DFT results

According to DFT (PBEsol), Sc substituting for Ca in CaHgOS (P63mc) (under +1.6% of biaxial strain in the (0001) plane (on the ordered crystal's own axes), 1 in 8) has a cell parameter a of 3.895 Å, a lattice parameter c of 11.97 Å, a mean distance between the dopant and its 3 nearest neighbours of 2.032 Å and a change in cell volume per atom of -0.302 %. At the r2SCAN meta-GGA level, MgZn3S2Se2 (P3m1, #156) shows a cell parameter a of 3.957 Å and a lattice parameter c of 12.94 Å. Measurements on BiSCl (Pnma) find a = 7.751, b = 3.995, c = 9.992 Å (diffraction, on the paper's own axes). According to PBE+D3(BJ), demicheleite-(Cl) (bismuth sulfochloride) has a cell parameter a of 7.784 Å, a unit-cell parameter b of 3.995 Å and a lattice parameter c of 9.773 Å. According to DFT (PBE), Pb substituting for Al (site 1 of 3) in GaAl2N3 (Pmmm) (1 in 16) has a cell parameter a of 2.968 Å, a unit-cell parameter b of 4.198 Å, a lattice parameter c of 8.910 Å, a mean distance between the dopant and its 6 nearest neighbours of 2.288 Å and a change in cell volume per atom of 4.164 %.